Calculated properties

Task: estimate the HSE06 hybrid DFT result for Na3GeTaSi3O12 [Ia-3].
Answer: volume 10.6 A^3/atom

Task: estimate the r²SCAN+rVV10 result for orthorhombic BaCuLaSe$_3$ [Pnma, No. 62].
Answer: volume 26.2 A^3/atom

Q: What does r²SCAN+rVV10 give for tetragonal perovskite sodium tantalum oxide?
A: The volume is 11.8 A^3/atom.
In the lab, NaTaO3 (Pnma) shows a volume of 11.74 Å³/atom (diffraction).

Task: estimate the r²SCAN+rVV10 result for cubic cesium fluorosilicate [Fm$\bar{3}$m, No. 225].
Answer: volume 18.7 A^3/atom
In experiments on it, the volume is 19.52 Å³/atom (diffraction).

Q: What does r²SCAN+rVV10 give for monoclinic Se$_4$Te$_3$Y$_4$ [C2/m, No. 12]?
A: The volume is 29.6 A^3/atom.

Q: What does r²SCAN+rVV10 give for tetragonal ordered Hg$_{0.5}$Cd$_{0.5}$Se [P$\bar{4}$m2, No. 115]?
A: The volume is 28.7 A^3/atom.

Q: What does r2SCAN meta-GGA give for hexagonal Hf$_6$PtSn$_2$ [P$\bar{6}$2m, No. 189]?
A: The volume is 21.3 A^3/atom.

Task: estimate the r2SCAN meta-GGA result for trigonal Bi$_2$O$_6$Tl [P$\bar{3}$1m, No. 162].
Answer: volume 14.6 A^3/atom

Q: What does r2SCAN meta-GGA give for monoclinic AlHO$_5$S [C2/c, No. 15]?
A: The volume is 9.6 A^3/atom.

Q: What does r2SCAN meta-GGA give for monoclinic F$_7$InSr$_2$ [P2$_1$/c, No. 14]?
A: The volume is 13.9 A^3/atom.
Experimentally, F7InSr2 (P21/c) has a volume of 13.81 Å³/atom (diffraction).

Q: What does SCAN give for tetragonal ordered Ge$_{0.5}$Si$_{0.5}$S$_2$ [I$\bar{4}$, No. 82]?
A: The volume is 23.1 A^3/atom.

Q: What does r²SCAN+rVV10 give for rhombohedral AsInSZn [R3m, No. 160]?
A: The volume is 24.0 A^3/atom.

Task: estimate the r2SCAN meta-GGA result for Ti4SnC3 [P63/mmc].
Answer: volume 12.5 A^3/atom

Q: What does optB86b-vdW give for monoclinic AsS$_2$ [C2, No. 5]?
A: The volume is 22.5 A^3/atom.

Task: estimate the r2SCAN meta-GGA result for ZrOsSi [Pnma].
Answer: volume 16.2 A^3/atom

Q: What does r²SCAN+rVV10 give for tetragonal Hf$_2$Te [P4/nmm, No. 129]?
A: The volume is 24.4 A^3/atom.